When ordered Hf₀.₅Ti₀.₅O₂ (space group Pc) is calculated with PBE, the shortest center-to-vertex distance in the O coordination polyhedron is 1.844 Å and the longest center-to-vertex distance in the O coordination polyhedron is 2.181 Å.
When BaLaV₂O₆ (space group P4/mmm) is calculated with PBE+U, the net magnetic moment μ is 0.00 μB per atom.
We ran SevenNet-0 (machine-learned potential) on Gd3TiC (space group Pm-3m) and found that its longitudinal wave velocity of the polycrystalline aggregate is 3.836 km/s, its polycrystalline shear wave velocity is 2.090 km/s and its Debye temperature from elastic constants is 237.1 K.
We ran SevenNet-l3i5 (machine-learned potential) on AlGa₂N₃ (space group Cm) and found that its enthalpy of formation is -0.82 eV per atom.
We ran PBE on Rb₂ScAgBr₆ (space group Fm3̄m) (under biaxial strain of +4.5% in the (111) plane, other dimensions fixed) and found that its electron effective mass m* is 0.53 m_0.
We ran PBEsol on Cu₂ZrP₂ (space group P3̄m1) (+0.8% equibiaxial strain in (0001)) and found that its a is 3.811 Å, its unit-cell edge length c is 6.059 Å, its ρ is 6.106 g cm⁻³, its mean nearest-neighbour (NN) spacing is 2.367 Å, its shortest center-to-vertex distance in the Zr coordination polyhedron is 2.677 Å and its longest center-to-vertex distance in the Zr coordination polyhedron is 2.677 Å.
When Y₃Ag₂HgMg₃ (space group Amm2) is calculated with PBEsol, the mean atomic volume is 22.8 Å³ per atom.
Measurements on unstrained BAs (F-43m) find a volume of 13.63 Å³/atom (diffraction). When boron arsenide (BAs) (space group P6₃/mmc) (uniaxial strain ε = +3% along [112̄0]) is calculated with rev-vdW-DF2, the mean atomic volume is 18.9 Å³ per atom.
When Ga₂AlAs₃ (space group P3m1) is calculated with GW (G0W0 from PBE), the computed bandgap is 1.19 eV.
We ran PBE+D3(BJ) on Ti₂SSeTe₂ (space group P3m1) and found that its D(E) averaged from about 0.4 eV below to about 0.4 eV above EF is 0.456 states/eV per atom.
Measurements on CdSe (P63mc) find a band gap of 1.74 eV (300 K). We ran LDA on wurtzite cadmium selenide and found that its computed bandgap is 0.39 eV.
When ordered MgS₀.₇₅Te₀.₂₅ (space group P3m1) is calculated with PBEsol, the electron effective mass m* is 0.24 m_0.
When ordered Hf₀.₅Ti₀.₅N (space group P4/mmm) (+3% equibiaxial strain in (001)) is calculated with PBEsol (remark: without LO-TO splitting), the highest-frequency Γ mode without LO–TO splitting is 597 cm-1.
We ran PBE on Be₄ReGa (space group F4̄3m) and found that its D(E) averaged from about 0.2 eV below to about 0.2 eV above EF is 0.544 states/eV per atom.
We ran PBE on 2H-zinc sulphide (-1% equibiaxial strain in (0001)) and found that its strain component in the direction normal to (0001) is 0.585 %.
When TiPtSi₂ (space group Pmn2₁) (-3% equibiaxial strain in (100)) is calculated with PET-MAD-S 1.6 (machine-learned potential), the mean atomic volume is 14.0 Å³ per atom.
We ran MACE-MPA-0 (machine-learned potential) on Pb₂HfTiO₆ (space group P4/mmm) (relaxed from Pmmm) and found that its energy relative to the P4/mmm phase is 0.00 meV per atom.
When unstrained MgMnGe (P4/nmm) is measured, the ordered moment is 2.9 μB (powder, for Mn, 2 K, neutron diffraction). We ran LAK on MgMnGe (space group P4/nmm) (-2.25% uniaxial strain along [001], other dimensions held) and found that its D(E) averaged from about 0.2 eV below to about 0.2 eV above EF is 0.410 states/eV per atom, its electron spin polarization in an energy window around EF is 2.56 % and its maximum atom-resolved spin moment is 3.367 μ_B.
We ran r2SCAN on In₂AlNAs₂ (space group Imm2) (shear strain of +2.4% between the [001] and [010] directions) and found that its mean nearest-neighbour (NN) spacing is 2.327 Å, its shortest center-to-vertex distance in the In coordination polyhedron is 2.294 Å and its longest center-to-vertex distance in the In coordination polyhedron is 2.587 Å.
When TlAlSe2 (space group I4/mcm) (+2.25% biaxial strain in the (100) plane, other dimensions held) is calculated with mBJ, the computed minimum direct band gap is 1.177 eV.
Measurements on Li2CaSiO4 (I-42m) at ambient pressure find a = 5.047, c = 6.486 Å (diffraction). We ran PBEsol on lithium calcium silicate (Li₂CaSiO₄) (space group I4̄2m) (pressurized to 2.5 GPa) and found that its a is 5.003 Å, its unit-cell edge length c is 6.333 Å, its ρ is 3.060 g cm⁻³, its mean nearest-neighbour (NN) spacing is 1.806 Å, its shortest center-to-vertex distance in the O coordination polyhedron is 1.644 Å and its longest center-to-vertex distance in the O coordination polyhedron is 1.644 Å.
We ran PBE on yttrium fluoride (YF₃) (space group Pnma) (+4.5% equibiaxial strain in (001)) and found that its longest center-to-vertex distance in the Y coordination polyhedron is 2.447 Å and its strain component in the direction normal to (001) is -9.634 %.
We ran PBEsol on GeSi₂C₃ (space group P3m1) (remark: doubtful: it includes the strain energy of another functional's geometry) and found that its enthalpy of formation is -0.04 eV per atom.
When SrCaVO4 (space group I4mm) is calculated with SevenNet-0 (machine-learned potential), the mean atomic volume is 13.1 Å³ per atom.
We ran HSE06 on ZrTi3O8 (space group Immm) (+2% biaxial strain in the (001) plane) and found that its computed bandgap is 3.30 eV.
When CoNiSi2 (space group P21) (-1% uniaxial strain along [100]) is calculated with PBEsol, the a is 4.369 Å, the unit-cell parameter b is 4.434 Å, the unit-cell edge length c is 4.439 Å, the ρ is 6.713 g cm⁻³, the mean nearest-neighbour (NN) spacing is 2.315 Å and the shortest center-to-vertex distance in the Ni coordination polyhedron is 2.330 Å.
We ran PBEsol on lutetium niobate (LuNbO₄) (space group P4̄m2) and found that its hole effective mass (harmonic mean over directions) is 1.431 m_0.
When WCrN (space group P4/nmm) is calculated with MACE-MPA-0 (machine-learned potential), the elastic constant C44 is 45.09 GPa, the VRH Poisson's ratio is 0.359, the longitudinal wave velocity of the polycrystalline aggregate is 5.134 km/s, the polycrystalline shear wave velocity is 2.405 km/s and the Debye temperature from elastic constants is 363.2 K.
We ran PBEsol+D3 on SnZnO₂ (space group P4mm) (remark: doubtful) and found that its hole effective mass (harmonic mean over directions) is 1.069 m_0.
We ran LDA on ordered In₀.₅Al₀.₅N (space group Cm) (uniaxial strain ε = +1.5% along [100]) and found that its a is 12.20 Å, its unit-cell parameter b is 3.266 Å, its unit-cell edge length c is 5.718 Å, its ρ is 5.624 g cm⁻³, its mean nearest-neighbour (NN) spacing is 1.947 Å and its shortest center-to-vertex distance in the In coordination polyhedron is 2.082 Å.
When thortveitite (scandium disilicate) (space group C2/m) (-3% equibiaxial strain in (001)) is calculated with PBEsol, the energy difference ΔE with respect to the unstrained lattice is 16.31 meV per atom and the mean biaxial stress (tension positive) is -7.461 GPa.
As measured, Li2W2O7 (P-1) has an optical gap of 4.03 eV (powder, absorption onset in UV-Vis diffuse reflectance). When lithium ditungstate (Li₂W₂O₇) (space group P1̄) is calculated with HSE06@PBE, the computed minimum direct band gap is 5.442 eV.